Simulation summary

r2SCAN meta-GGA predicts that ZrCo3Ge3 (P21/m) (no spin) has a heat of formation of -0.14 eV/atom. r2SCAN+rVV10 predicts that Ag₂GaIO₆ (R-3) has a mean atomic volume of 11.2 Å³ per atom. r2SCAN meta-GGA predicts that Li5N (R-3m) has a mean atomic volume of 16.2 Å³ per atom. r2SCAN meta-GGA gives AlNiSi (P-62m) a mean atomic volume of 12.7 Å³ per atom. r2SCAN meta-GGA predicts that hexagonal GePd₂ (P-62m) has a density of 10.50 g/cm3, a signed distance to the hull of all other phases (positive above) of -65 meV per atom, a cohesive energy (E_coh) of 4.55 eV/atom and a N(EF) of 0.21 per eV per atom. When it is measured, the density is 10.69 g/cm³ (Fe2P type, X-ray density). r2SCAN meta-GGA gives O₅ScYZr (P-1) a calculated Eg of 4.51 eV. r2SCAN+U predicts that CdCu₂Mg₂NiO₁₆V₄ (C2/m) has a calculated Eg of 0.85 eV. r2SCAN+rVV10 gives BIr₃Sb (C2) a magnetic moment of 0.00 μB/atom. r2SCAN meta-GGA predicts that Ca₃O₉Tl₄ (Cm) has a density of 8.01 g/cm3, a signed distance to the hull of all other phases (positive above) of 1 meV per atom and a cohesive energy (E_coh) of 4.22 eV/atom. r2SCAN+rVV10 predicts that Ag₂CoGe₂Te₅ (Pc) (remark: the magnetic order is undecided) has a maximum magnetic moment on an individual atom of 1.18 μB, a magnetization of 0.05 T, an absolute DOS spin polarization at EF of 50 % and an energy advantage of parallel spin alignment over the best alternative arrangement of 0.0 meV per magnetic atom. r2SCAN meta-GGA gives AlO₄P (I-43m) an ε∞ (r2SCAN) of 1.76. In experiments on AlO4P (P3221), the electronic permittivity is 2.35 (along c, optical value quoted from Weber's handbook). r2SCAN meta-GGA gives B₂Co₃ (P-1) a density of 8.00 g/cm3, a signed distance to the hull of all other phases (positive above) of 35 meV per atom, a cohesive energy (E_coh) of 5.51 eV/atom and a N(EF) of 0.45 per eV per atom. r2SCAN meta-GGA gives Mg₂O₄Ti (Cm) a heat of formation of -3.04 eV/atom. Experiment gives Mg2O4Ti (Fd-3m) a formation enthalpy of -2164 kJ/mol, or -3.2046 eV/atom (298 K). r2SCAN meta-GGA gives K₄O₄Ti (P-42₁c) a mean atomic volume of 18.2 Å³ per atom. r2SCAN+U predicts that CoFe₃O₁₀V₂ (C2) has a largest altermagnetic band splitting of 0.43 eV, an average altermagnetic spin splitting of 0.158 eV and an energy of the lowest non-altermagnetic order relative to the lowest altermagnetic order of 11.0 meV per magnetic atom. r2SCAN meta-GGA gives Ba2PdMoTe4 (P42/mcm) a mean atomic volume of 33.0 Å³ per atom. r2SCAN+rVV10 predicts that the (10-14) surface of CaMgTe2 (R-3m) has a valence band maximum below the vacuum level of 4.98 eV. r2SCAN meta-GGA predicts that ScSe2 (C2/m) has a heat of formation of -1.58 eV/atom. r2SCAN+rVV10 gives ordered Sb₂Se₂.₅S₀.₅ (R-3m) a mean atomic volume of 26.7 Å³ per atom. r2SCAN meta-GGA gives Ca₂Fe₃RuSi₄ (P1) a heat of formation of -0.46 eV/atom. r2SCAN meta-GGA predicts that As₄Ca₃Ga₃ (C2/m) has a magnetic moment of 0.00 μB/atom. r2SCAN meta-GGA gives Ca2Mg7Al3P9 (P63) a density of 2.28 g/cm3, a signed distance to the hull of all other phases (positive above) of 116 meV per atom and a cohesive energy (E_coh) of 3.57 eV/atom. r2SCAN meta-GGA gives Al₅KP₄Te₂ (I-4m2) a compression modulus of 56 GPa. r2SCAN meta-GGA gives BaF₅Ru (P2₁2₁2₁) a compression modulus of 57 GPa. r2SCAN+U gives Cu₂O₅S (P4₃2₁2) a mean atomic volume of 10.8 Å³ per atom. When Cu2O5S (C2/m) is measured, the volume is 11.94 Å³/atom (diffraction). r2SCAN+rVV10 predicts that GeS₅ (P1) has a magnetic moment of 0.00 μB/atom. r2SCAN+rVV10 gives Pt₂Se₆SnV (Pm) (remark: the magnetic order is undecided) a magnetic moment of 0.00 μB/atom. r2SCAN+U gives O₆RuTi₂ (Pmn2₁) a mean atomic volume of 10.5 Å³ per atom. r2SCAN meta-GGA gives FeAl4 (Pmmn) (no spin) a mean atomic volume of 15.0 Å³ per atom. r2SCAN meta-GGA gives GaMn₂N₆YZr₂ (Cm) a magnetic moment of 0.00 μB/atom. r2SCAN meta-GGA predicts that Bi₂CsMgMn (I-4m2) has a mean atomic volume of 35.0 Å³ per atom. r2SCAN meta-GGA predicts that MoO₅Y₂ (P4/m) has a mean atomic volume of 13.2 Å³ per atom.